Nd2CN2O2 (P-3m1): theory against experiment

Lattice constant c
- expt.: 8.311 Å (powder X-ray diffraction)
- calculated, PBEsol: 8.207 Å

Lattice constant a
- expt.: 3.884 Å (powder X-ray diffraction)
- calculated, PBEsol: 3.832 Å